Calculated properties

| Compound | Symmetry | Case | Theory | Volume [Å³ per atom] | expt. |
|---|---|---|---|---|---|
| FeNi₂P₂O₈ | P2₁/c, no. 14 | - | PBE+U | 11 | - |
| NbMo₂CrN₄ | P2/m, no. 10 | -1.5% biaxial strain in the (100) plane | MACE-MPA-0 (machine-learned potential) | 10 | - |
| PbCdSSe | P3m1 | - | PET-MAD-S 1.6 (machine-learned potential) | 25 | - |
| V₆SbN₂ | P312, no. 149 | - | PW91 | 14 | - |
| Pb2Ge5Si5 | P3m1 | +1.6% biaxial strain in the (0001) plane | DFT-r2SCAN | 25 | - |
| WN | P6₃mc, no. 186 | - | DFT-PBEsol | 10 | WN (P-6m2): volume = 10.23 Å³/atom (diffraction) |
| Ba₂SrCaTi₄O₁₂ | I4/mmm, no. 139 | +1% biaxial strain in the (110) plane | r²SCAN+rVV10 | 12 | - |
| Ni₂B | I4/mcm, no. 140 | -1% biaxial strain in the (100) plane | DFT-PBE | 9 | unstrained Ni2B (I4/mcm): volume = 8.82 Å³/atom (diffraction) |
| ZrSi₄GeN₈ | I-4, no. 82 | -1.6% biaxial strain in the (001) plane | DFT-r2SCAN | 11 | - |
| In₃AsSb₂ | P3m1, no. 156 | +1.5% biaxial strain in the (0001) plane | DFT-PBEsol | 33 | - |
| alpha-W₂C | P-3m1, no. 164 | - | DFT-r2SCAN | 12 | - |
| hexagonal TiB₂ | - | -1% biaxial strain in the (11-20) plane | DFT-PBEsol | 8 | unstrained TiB2 (P6/mmm): volume = 8.59 Å³/atom (diffraction) |
| Fe₂TeO₆ | P4₂/mnm, no. 136 | spins ferromagnetic | DFT-PBEsol | 10 | Fe2TeO6 (P42/mnm): volume = 10.69 Å³/atom (diffraction) |
| 2H-CuGaO₂ | P6₃/mmc, no. 194 | - | PBE+D3(BJ) | 11 | CuGaO2 (R-3m): volume = 11.32 Å³/atom (diffraction) |
| TaNbO₅ | Pm, no. 6 | - | DFT-PBEsol | 14 | - |
| PdCoOSe | R3m, no. 160 | - | DFT-PBEsol | 14 | - |
| Pb₂TiSnO₆ | P4/mmm, no. 123 | - | DFT-PBEsol | 13 | - |
| pyrite-type NiS₂ | - | - | DFT-r2SCAN | 15 | volume = 15.32 Å³/atom (295 K, diffraction) |
| Ag₂BiSn | P-6m2, no. 187 | - | DFT (LDA) | 22 | - |
| InAlP₂ | Cm, no. 8 | - | DFT-PBEsol | 23 | - |
| ZrMn₄Al₈ | I4/mmm, no. 139 | at 4 GPa | DFT-r2SCAN | 14 | - |
| CuSn₄ | Ccce, no. 68 | -3% uniaxial strain along [010] | DFT-PBEsol | 23 | - |
| CaLaInO₄ | I4mm, no. 107 | - | MACE-MPA-0 (machine-learned potential) | 15 | - |
| cinnabar-type HgO | - | +0.75% biaxial strain in the (0001) plane | PBE+D3(BJ) | 17 | unstrained HgO (Imm2): volume = 16.13 Å³/atom (diffraction) |